Calculated properties

Compound & Symmetry & Case & Method & B$_0$ [GPa] & observed \\
\hline
tetragonal TiIrAl & I4mm & - & MACE-MPA-0 (machine-learned potential) & 170 & - \\
cubic boron phosphide & - & at 20 GPa & GGA-PBE & 233 & BP (cubic, F-43m) at ambient pressure: bulk modulus 165 GPa \\
cubic Ga$_4$PAs$_3$ & P$\bar{4}$3m & - & GGA-PBEsol & 73 & - \\
Sc4AgRh3 & Im-3m & - & PET-OMAD-S (machine-learned potential) & 127 & - \\
L10 AuCu & - & - & GGA-PBEsol & 171 & AuCu (alloy, Fm-3m): bulk modulus 163 GPa ((C11+2C12)/3 from measured elastic constants) \\
bcc rubidium & - & - & GGA-PBE & 3 & bulk modulus 2.6 GPa (cubic, 298 K) \\
hexagonal GeSiC$_2$ & P$\bar{6}$m2 & +2.25% shear strain between [11-20] and [0001] & PBE+D3(BJ) & 87 & - \\
AgCuSn & F-43m & - & PET-OMat-S (machine-learned potential) & 78 & - \\
Ga2AlN3 & P3m1 & - & GGA-PBEsol & 193 & - \\
tetragonal rubidium azide (RbN$_3$) & P4/mmm & - & GGA-PBEsol & 20 & RbN3 (I4/mcm): bulk modulus 24 GPa \\
SnSi7 & P3m1 & - & GGA-PBEsol & 82 & - \\
tetragonal HfZr$_3$N$_4$ & P4/mmm & - & r²SCAN & 267 & - \\
rhombohedral sodium yttrium sulfide (NaYS$_2$) & R$\bar{3}$m & - & GGA-PBEsol & 49 & - \\
cubic cadmium aluminate (CdAl$_2$O$_4$) & Fd$\bar{3}$m & on the lattice of ZnAl2O4 & PET-OMat-S (machine-learned potential) & 272 & - \\
Hg4SeTe3 & P-4m2 & - & GGA-PBEsol & 44 & - \\
rhombohedral BGaP$_2$ & R3m & - & GGA-PBEsol & 112 & - \\
indium phosphide (InP) & - & +2% uniaxial strain along [111] & GGA-PBEsol & 64 & unstrained InP (zincblende, F-43m): bulk modulus 72.3 GPa (300 K, derived from measured elastic stiffnesses) \\
La4SbP3 & Pm-3m & - & GGA-PBEsol & 71 & - \\
rhombohedral CaHg & R$\bar{3}$m & - & GGA-PBEsol & 42 & - \\
tetragonal In$_2$AlP$_2$As & I$\bar{4}$m2 & - & LDA & 74 & - \\
bcc vanadium & - & - & LDA & 209 & bulk modulus 161.9 GPa (bcc) \\
cubic Na$_4$HI$_3$ & Pm$\bar{3}$m & - & LDA & 21 & - \\
tetragonal Ge$_2$SiC & P$\bar{4}$m2 & +1.5% biaxial strain in the (001) plane & GGA-PBEsol & 102 & - \\
NbTaMo2 & Fm-3m & - & PET-OMAD-S (machine-learned potential) & 208 & - \\
trigonal HfW$_3$Al$_2$C$_2$ & P3m1 & - & r²SCAN & 204 & - \\
rhombohedral Ni$_4$GeSi$_3$ & R3 & - & GGA-PBEsol & 185 & - \\
FeSi-type ruthenium monosilicide & P2$_1$3 & - & GGA-PBEsol & 231 & - \\
copper (Cu) & - & - & EAM (force field) & 138 & bulk modulus 137 GPa (fcc) \\
rock-salt rubidium bromide & - & - & PET-OMAD-S (machine-learned potential) & 12 & bulk modulus 13 GPa (NaCl structure, 298 K, adiabatic) \\
Ca2PCl & R-3m & - & GGA-PBEsol & 39 & - \\
wurtzite boron nitride & - & - & GGA-PBE & 371 & bulk modulus 400 GPa (wurtzite, 300 K) \\
cubic MgAgSn & F$\bar{4}$3m & - & PET-OMAD-S (machine-learned potential) & 60 & - \\